Crystal	Symmetry	System	observed	Theory	Remark	Result
CS2 (carbon disulphide)	Pbcn	external pressure of 6 GPa	-	SG4	-	directionally averaged hole effective mass (harmonic mean) 0.632 m_0
AuAg intermetallic	I41/amd	initial structure Fddd	-	LDA (VWN)	-	mean density of states in a window of roughly ±0.2 eV centred on EF 0.267 states/eV per atom; average Fermi velocity 11.97 10⁵ m/s; energy difference ΔE with respect to the I41/amd phase 0.000 meV/atom
Mg3Cu4Sn intermetallic	I4/mmm	-	-	DFT (PBEsol)	-	lowest zone-centre optic mode frequency (negative when imaginary) 67.70 cm-1
rock-salt InAs	Fm-3m	at 3 GPa	InAs (sphalerite, F-43m) at ambient pressure: density = 5.66 g/cm³	r2SCAN meta-GGA	-	unit cell dimension a 5.615 Å; calculated density 7.120 g/cc; mean NN distance 2.807 Å; shortest bond length from As to its first coordination sphere 2.807 Å; first-shell As bond distance (max.) 2.807 Å; ΔV/V -3.730 %
Hf4Zr4CN	C2/m	-	-	HSE06 hybrid DFT	doubtful: it includes the strain energy of another functional's geometry	E_form -0.58 eV atom⁻¹
Ti2PdAgGa4 intermetallic	Amm2	-	-	DFT (PBEsol)	-	atomic volume 15.8 Å³ per atom
niobium hafnium carbide Nb2Hf2C3	R3m	-	-	MACE-MPA-0 (machine-learned potential)	-	E_form -0.71 eV atom⁻¹
niobium aluminum nitride Nb2AlN	P63/mmc	-	-	r2SCAN meta-GGA	-	mean density of states in a window of roughly ±0.2 eV centred on EF 0.264 states/eV per atom
P8Te9	R-3m	-	-	r²SCAN+D3(BJ)	-	calculated density 5.654 g/cc; mean NN distance 2.712 Å; unit cell dimension a 3.868 Å; unit cell dimension c 94.93 Å; average distance from the Te site to its first coordination shell 2.788 Å
ordered Mg0.375Hg0.625S	R3m	-	-	r2SCAN meta-GGA	-	directionally averaged hole effective mass (harmonic mean) 0.375 m_0
Ba2LaSbO6	R-3	-1.5% biaxial strain in the (0001) plane, other dimensions held	-	HSE06@PBE	-	calculated min. direct gap 6.210 eV
Ti2ZrSe5Te	P3m1	-3% biaxial strain in the (0001) plane	-	rev-vdW-DF2	-	atomic volume 22.5 Å³ per atom
scandium zinc aluminum oxide ScZn3AlO6	R3m	-	-	HSE06 hybrid DFT	-	calculated min. direct gap 3.850 eV
TaRhCo2	P4/mmm	-1% biaxial strain in the (100) plane	-	r2SCAN meta-GGA	-	unit cell dimension c 3.635 Å; calculated density 13.29 g/cc; mean NN distance 2.587 Å; shortest bond length from Co to its first coordination sphere 2.587 Å; first-shell Co bond distance (max.) 2.628 Å; εzz (z normal to the (100) plane) 0.935 %
iron nickel silicide Fe3NiSi4	R3	external pressure of 7.5 GPa	-	DFT-LDA	-	mean density of states in a window of roughly ±0.2 eV centred on EF 0.704 states/eV per atom; spin polarisation in the vicinity of the Fermi level -28.17 %; largest local magnetic moment (spin contribution) 0.470 Bohr magnetons
Ca2Ta2O7	Fd-3m	+1.6% uniaxial strain along [111]	unstrained Ca2Ta2O7 (Fd-3m): a = 10.37 Å (diffraction)	HSE06 hybrid DFT	-	unit cell dimension a 10.47 Å; calculated density 6.407 g/cc; mean NN distance 2.053 Å; shortest bond length from Ta to its first coordination sphere 1.967 Å; first-shell Ta bond distance (max.) 1.990 Å; mean transverse strain ε_trans -0.320 %